PBE0@PBE gives rock-salt MgSe (+5.4% shear strain between [110] and [001]) a theoretical bandgap energy of 3.08 eV. When unstrained MgSe (zincblende, F-43m) is measured, the band gap is 4.0 eV.
BKS (force field) predicts that stishovite (SiO2) (space group P42/mnm) (+2% uniaxial strain along [100]) has a mean atomic volume of 7.7 Å³ per atom. When unstrained SiO2 (P42/mnm) is measured, the volume is 7.79 Å³/atom (diffraction).
GGA-PBEsol gives rock-salt YSe (-1% biaxial strain in the (001) plane) a mean atomic volume of 22.6 Å³ per atom. Experiment gives unstrained YSe (Fm-3m) a volume of 23.76 Å³/atom (diffraction).
GLLB-SC gives trigonal SiC (space group P3m1) (+1% uniaxial strain along [1-100]) a theoretical bandgap energy of 1.18 eV. In experiments on unstrained SiC (phase not stated), the band gap is 2.3 eV (298 K, one of two polymorphs).
r²SCAN gives tetragonal ordered Ge0.25Si0.75 (space group P-4m2) a theoretical Eg (direct) of 0.849 eV.
HSE06@PBE gives B1 NaCl (at 4 GPa) a theoretical bandgap energy of 7.02 eV. Measurements on NaCl (Fm-3m) at ambient pressure find a band gap of 8.5 eV.
LDA gives rhombohedral RbBiS2 (space group R-3m) a mean atomic volume of 27.5 Å³ per atom.
revTPSS predicts that cubic Li3Sb (space group Fm-3m) (+0.5% uniaxial strain along [111]) has a total energy per atom referenced to zero strain of -0.241 meV atom⁻¹ and a tension-positive uniaxial stress of 0.549 GPa.